According to GGA-PBEsol, Ir3Pt2CoFe2 [Pmm2, no. 25] (under biaxial strain of -1% in the (010) plane) has a calculated E_gap of 0.0 eV.

At the optB86b-vdW level, Mo2Ti2SeTe7 [P3m1, no. 156] (under biaxial strain of -2.4% in the (0001) plane) shows a calculated E_gap of 0.0 eV.

At the WC level, CuNiMn2Sb2 [R3m, no. 160] shows a calculated E_gap of 0.0 eV.

According to GGA-PBE, Ga2NAs [P3m1] (-1% biaxial strain in the (10-10) plane) has a calculated E_gap of 0.0 eV.

At the HSE06@PBE level, In2O3 [Pbcn] shows a calculated E_gap of 2.2 eV. When In2O3 (Ia-3) is measured, the band gap is 2.61 eV.

According to HSE06@PBE, wurtzite MgTe [P6_3mc, no. 186] (+1% uniaxial deformation along [1-100]) has a calculated E_gap of 3.2 eV. As measured, unstrained MgTe (β, wurtzite, P63mc) has a band gap of 3.49 eV (direct).

At the GGA-PBE level, a nanosheet of MoWO6 (uniaxially strained in-plane by -2%, normal to a shortest lattice vector) shows a calculated E_gap of 0.8 eV.

At the LAK level, Ni2Pt2SiGe3 [Pm, no. 6] shows a calculated E_gap of 0.0 eV.

According to GW (G₀W₀@PBE), rock-salt BaSe [Fm-3m, no. 225] (P = 1.5 GPa) has a calculated E_gap of 2.9 eV. In experiments on BaSe (Fm-3m) at ambient pressure, the band gap is 3.7 eV.

According to GGA-PBE, SnTiPb2O6 [Pmm2, no. 25] has a calculated E_gap of 2.2 eV.

At the GW (G₀W₀@PBE) level, MoWSe4 [P-6m2, no. 187] (under biaxial strain of +0.75% in the (0001) plane) shows a calculated E_gap of 1.2 eV. Measurements on Mo0.5W0.5Se2 (monolayer, P63/mmc) find an optical gap of 1.65 eV (monolayer, 12 K, photoluminescence).

According to LDA, SnNiCoSi [P4mm, no. 99] (biaxially strained by -1.5% in the (001) plane, cell otherwise fixed) has a calculated E_gap of 0.0 eV.

According to PBE+D4, Mg2PCl [P-6m2, no. 187] has a calculated E_gap of 0.9 eV.

At the HSE06@PBE level, NaH [Fm-3m, no. 225] shows a calculated E_gap of 4.8 eV.

At the LDA level, In4PAs2Sb [R3m, no. 160] shows a calculated E_gap of 0.0 eV.

At the GW (G₀W₀@PBE) level, t-ZrO2 (+1% uniaxial deformation along [110]) shows a calculated E_gap of 5.4 eV. Experiment gives unstrained ZrO2 (tetragonal, P42/nmc) a band gap of 5.8 eV.

According to optB86b-vdW, HfSSe [C2/m] has a calculated E_gap of 0.6 eV.

At the GGA-PBE level, a nanosheet of MoTa4S10 (under an in-plane biaxial strain of +1.6%) shows a calculated E_gap of 0.0 eV.

According to HSE06@PBE, rutile GeO2 (under biaxial strain of +1% in the (001) plane) has a calculated E_gap of 2.9 eV. As measured, unstrained GeO2 (rutile, P42/mnm) has an optical gap of 5.35 eV (direct-allowed transition).

According to PBE+D3(BJ), BiTlCs2Br6 [I4/mmm, no. 139] has a calculated E_gap of 1.6 eV.

At the PBE0 level, Hf3SSe5 [P3m1, no. 156] (P = 2 GPa) shows a calculated E_gap of 1.4 eV.

According to r2SCAN+rVV10, ε-MoO3 (+0.8% uniaxial deformation along [010]) has a calculated E_gap of 2.3 eV. Experimentally, unstrained MoO3 (Pnma) has an optical gap of 3.05 eV (approximate).

According to GGA-PBE, RbO3Cl [R3m] has a calculated E_gap of 5.3 eV.

According to GLLB-SC, Mo3WS7Se [P3m1, no. 156] (-4.5% uniaxial deformation along [1-100]) has a calculated E_gap of 1.1 eV.